Calculated properties

crystal & space group & system & experiment & functional & result \\
\hline
Sn2PbSi & Pmm2 & - & - & LDA & volume 30.2 Å³/atom \\
monoclinic Cr$_{3}$Se$_{4}$ & No. 12 & - & ordered moment = 3 μB (for Cr, 4.2 K, Cr II site) & PBEsol & density of states within about 0.2 eV of the Fermi level 0.339 states/eV per atom; spin polarisation near the Fermi level 73.50 %; largest spin moment on one atom 3.425 μB \\
ordered Mg$_{0.25}$Cd$_{0.5}$Zn$_{0.25}$S & No. 156 & +2% uniaxial strain along [1-100] & - & r2SCAN & hole mass (harmonic mean over directions) 0.534 m_e; energy relative to the unstrained cell 1.530 meV/atom; uniaxial stress, positive in tension 1.151 GPa \\
WZ AlAs & - & on the lattice of GaAs & unstrained AlAs (F-43m): bulk modulus = 78.1 GPa & GFN1-xTB (tight binding) & bulk modulus 34 GPa \\
γ-Si$_{3}$N$_{4}$ & - & +1.6% biaxial strain in the (001) plane & unstrained Si3N4 (Fd-3m): band gap = 4.85 eV (powder, soft X-ray emission and absorption) & HSE06@PBE & calculated band gap 4.42 eV \\
Al$_{6}$P$_{2}$AsSb$_{3}$ & No. 25 & - & - & PBE+D4 & volume 24.9 Å³/atom \\
ordered InAl$_{0.5}$Ga$_{0.5}$O$_{3}$ & No. 146 & +1.2% biaxial strain in the (0001) plane & - & PET-OMAD-S+D3(BJ) (machine-learned potential) & energy relative to the unstrained cell 3.883 meV/atom; mean in-plane stress, positive in tension 4.798 GPa \\
Hf$_{3}$Si$_{3}$N$_{8}$ & No. 5 & - & - & PBEsol & volume 11.5 Å³/atom \\